Calculated properties

Crystal	Space group	System	measured	Functional	Remark	Result
Ba3 Hf2 O7	#139	-	-	DFT (r2SCAN)	-	frequency of the lowest Γ-point optical mode (negative values denote imaginary frequencies) 64.43 1/cm; mean electronic dielectric constant ε_∞ 4.163; long-wavelength refractive index n_∞ averaged over polarisation directions 2.040; birefringence n_∥ − n_⊥ relative to the optic axis 0.011
InGa5P6	P3m1	-	-	PET-OMat-S+D3(BJ) (machine-learned potential)	-	ΔH_f -0.34 eV atom⁻¹
Al1 Li1 O4 Si1	#82	-	Al1 Li1 O4 Si1 (Pna21): volume = 11.54 Å³/atom (diffraction)	revTPSS	-	mean atomic volume 11.6 Å^3/atom
CdMg2S2O	Cm	-	-	DFT (r2SCAN)	-	ΔH_f -1.60 eV atom⁻¹
Cu1 Ti5	#65	-	-	DFT (r2SCAN)	without LO-TO splitting	highest-frequency Γ mode without LO–TO splitting 268 1/cm
N3 Nb1 Ti1 V1	#8	-	-	r2SCAN+SOC	-	mean atomic volume 9.7 Å^3/atom
Ge1 O5 Y2	#36	-	-	DFT (r2SCAN)	-	static k value 13.5
Co1 Fe1 Pd4 Ta2	#65	-	-	DFT (PBEsol)	-	B_0 232 GPa
Ge3 Sn1	#160	+1% biaxial strain in the (0001) plane, other dimensions held	-	GFN1-xTB (tight binding)	-	strain energy 2.360 meV per atom; average in-plane stress (tensile positive) 1.407 GPa
SrYZn2Ga2	P-3m1	-	-	SevenNet-l3i5 (machine-learned potential)	-	shear modulus (VRH average) 21.54 GPa; modulus of elasticity (Hill average) 56.39 GPa; C11 101.2 GPa; C12 42.36 GPa; C13 35.53 GPa; C33 49.00 GPa
C1 Ge1 Nb1 Zr1	#187	-	-	MACE-MPA-0 (machine-learned potential)	-	frequency of the lowest Γ-point optical mode (negative values denote imaginary frequencies) 75.93 1/cm
Mg2In	P-62m	-	band gap = 0 eV (a metal, no gap)	TPSS	-	calculated energy gap 0.00 eV
YAlF6	Fm-3m	-	-	mBEEF	doubtful	harmonic mean of the directional hole effective masses 4.012 m_0
ZrGaAl2	I4/mmm	at 10 GPa	-	DFT (r2SCAN)	without LO-TO splitting	highest-frequency Γ mode without LO–TO splitting 346 1/cm
In1 P1 Pt5	#123	-	-	DFT-LDA	-	frequency of the lowest Γ-point optical mode (negative values denote imaginary frequencies) 60.33 1/cm
Ca1 Cu1 F4	#14	-	-	WC	-	net magnetic moment μ 0.17 μB per atom
SrCuO2	Cmcm	-1% biaxial strain in the (010) plane	-	DFT (r2SCAN)	-	mean atomic volume 14.1 Å^3/atom
P1 Ta1	#189	-	P1 Ta1 (I41md): highest zone-centre phonon = 411 cm⁻¹ (single crystal, Raman at room temperature)	DFT (PBEsol)	without LO-TO splitting	highest-frequency Γ mode without LO–TO splitting 418 1/cm
Al1 Bi1 Ga1 P1	#9	-	-	mBEEF	-	average electron effective mass 0.06 m_0
F6 Ti1 Zr1	#225	-	-	SOGGA	not the ground state; doubtful: it includes the strain energy of another functional's geometry	ΔH_f -3.34 eV atom⁻¹
Mo1 S4 Zr1	#6	-	-	r2SCAN+D3(BJ)	-	lattice parameter a 5.906 Å; lattice constant b 3.337 Å; lattice parameter c 6.314 Å; crystal density 4.418 g/cm³; nearest-neighbor distance averaged over all atoms 2.448 Å; mean separation ⟨d⟩ between zirconium and its 6 closest neighbors 2.550 Å
Hf1 N2 S1 Ti1	#107	-0.5% biaxial strain in the (001) plane	-	AM05	-	calculated energy gap 0.66 eV
K2ZrWO6	Fm-3m	-	-	DFT (r2SCAN)	without LO-TO splitting	highest-frequency Γ mode without LO–TO splitting 914 1/cm
As1 Au1 Te1	#8	-	-	rVV10	-	B_0 40 GPa
TiAs	P63/mmc	at 5 GPa	-	HSE03	-	calculated energy gap 0.00 eV
Mo1 Pt1 Ru1 W1	#47	-	-	DFT-LDA	doubtful: it includes the strain energy of another functional's geometry	ΔH_f -0.19 eV atom⁻¹
As1 Cu1 O4	#82	-	-	mTASK	doubtful	average electron effective mass 4.35 m_0
Hg1 Mg3 S3 Te1	#25	-	-	DFT (r2SCAN)	without LO-TO splitting	highest-frequency Γ mode without LO–TO splitting 354 1/cm
Ag1 W4	#139	-	-	DFT (PBEsol)	-	calculated energy gap 0.00 eV
In1 O8 Sc1 W2	#164	-	-	DFT (r2SCAN)	doubtful	harmonic mean of the directional hole effective masses 3.985 m_0
Sr2TeI2	P-3m1	+1% biaxial strain in the (0001) plane	-	r2SCAN+D3(BJ)	-	strain energy 0.957 meV per atom; average in-plane stress (tensile positive) 0.360 GPa
Cs2HgIBr3	Immm	-	-	DFT (r2SCAN)	-	average electron effective mass 0.54 m_0